First-principles data

compound, symmetry, system, method, volume [Å³/atom], experimental value
hexagonal WO3, P6/mmm, at 3 GPa, PBEsol, 14.8, WO3 (P6/mmm) at ambient pressure: volume = 14.99 Å³/atom (diffraction)